Computed values

VLiO3 (Pbcn)
functional: a fit to the RPA's screening (on r2SCAN's bands)
reciprocal screening length: 1.34 Å⁻¹

TiKTe2 (R-3m)
functional: r2SCAN+rVV10
enthalpy of formation: -1.03 eV atom⁻¹

BeLi6O4 (P63mc)
functional: r²SCAN
lowest principal thermal expansivity at 300 K from r²SCAN: 15.8 ppm/°C
largest principal value of the r²SCAN thermal expansion tensor at 300 K: 20.3 ppm/°C

AgLi2PO4 (Pmn21)
functional: HSE
atomic volume: 11.1 Å3/atom

SnMgSr2O6 (Fm-3m)
functional: r²SCAN
enthalpy of formation: -2.27 eV atom⁻¹

Cd13Na (Fm-3c)
functional: r²SCAN
enthalpy of formation: -0.04 eV atom⁻¹

MgNiMnF6 (Pna21)
functional: Boltzmann equation in r2SCAN+U
wave-like tunneling fraction of the lattice thermal conductivity at 300 K from the Boltzmann transport equation with r2SCAN+U: 13.40 %
mean fractional linewidth ⟨Γ/ω⟩ at T = 300 K from the r2SCAN+U phonon Boltzmann equation: 1.85 %

AlIn3GeSiAs4 (Cm)
functional: HSE
computed bandgap: 1.06 eV

Ti2LiN3 (Cmcm)
functional: r2SCAN, at 300 K with vibrations
r2SCAN volume at 300 K including vibrational effects: 11.28 Å3/atom

BaNbO3 (P23)
functional: r²SCAN
atomic volume: 15.3 Å3/atom
lab value: BaNbO3 (Pm-3m): volume 13.18 Å³/atom (diffraction)

AlCuTe2 (P-4m2)
functional: r2SCAN+rVV10
magnetic moment: 0.00 μ_B/atom

(11-1)-oriented Co2Fe6Mn surface (C2/m)
functional: r²SCAN
surface energy γ: 2.52 J/m2

TmInN2 (R-3m)
functional: r2SCAN+rVV10
crystal density: 9.93 g/cm³

RuMgSe4 (P21/c)
functional: r²SCAN
computed bandgap: 0.54 eV

Fe2MgAs2 (P2/c), double counting: fixed, bands: r2scan, kelvin: 600
functional: r2SCAN+DMFT at 600 K with a fixed double counting, paramagnetic, with an assumed rate for phonons
dc resistivity ρ at T = 600 K (DMFT): 261 uOhm cm
DMFT Seebeck coefficient at 600 K: -20 μV/K

CuBF5 (C2/m)
functional: r2SCAN+U+rVV10
crystal density: 3.21 g/cm³
formation energy with respect to competing phases: 36 meV per atom